First-principles data

r2SCAN+rVV10 run on EuCu (#62) finished: average volume per atom = 24.1 Å³ per atom
PBE0 run on m-HfO2 finished: average volume per atom = 11.6 Å³ per atom [experiment: volume = 11.53 Å³/atom (diffraction)]